Simulation summary

Cs3TaSe2Po2 in Fmm2, no. 42 by HSE06 -> calculated band gap 2.4 eV
ordered In1.5Al0.5O3 in P-6m2, no. 187 by evGW0@r²SCAN -> calculated band gap 2.9 eV
CsC4N3 in P-1, no. 2 by LDA -> calculated band gap 3.6 eV
Mg3Zn3SiO8 in C2/m, no. 12 by DD-RSH-CAM -> calculated band gap 6.2 eV
Si3Ge2Sn in Imm2, no. 44 by AM05 -> calculated band gap 0.3 eV
As4Se3Te3 in Cm by rVV10 -> calculated band gap 0.2 eV [measured: As2Se1.5Te1.5 (alloy, amorphous): optical gap = 0.94 eV (optical absorption edge)]
Rb2YScS4 in P-3m1 by optB88-vdW -> calculated band gap 1.9 eV
Bi2SbAsSe2Te4 in Pm, no. 6 by rVV10 -> calculated band gap 0.2 eV
NaCl-type SrO, +1% [110] uniaxial strain by mBJ -> calculated band gap 4.9 eV [measured: unstrained SrO (NaCl type, Fm-3m): band gap = 6.0 eV (approximate)]
TiTaCr4 in F-43m, no. 216, (110)-plane biaxial strain: -2% by HSE06 -> calculated band gap 0.0 eV
La6LuScO2 in Fm-3m by r²SCAN+D3(BJ) -> calculated band gap 0.0 eV
WPd3 in I4/mmm, no. 139, +2% [110] uniaxial strain by TM -> calculated band gap 0.0 eV
GeBi2Te4 in R-3m, no. 166, in the unit cell of SnBi2Te4 by HSE06 -> calculated band gap 1.1 eV [measured: unstrained GeBi2Te4 (R-3m): band gap = 0.2 eV]
ordered Al0.5Ga0.5N in R3m, no. 160 by M06-HF (remark: doubtful: the k-points may have missed a band edge, or a crossing of bands) -> calculated band gap 10.2 eV
ordered Mg0.2Cd0.8S0.4Te0.6 in R3m, no. 160 by LAK -> calculated band gap 0.7 eV
ordered In0.25Ga0.75As0.75Sb0.25 in Pm, no. 6 by WC -> calculated band gap 0.0 eV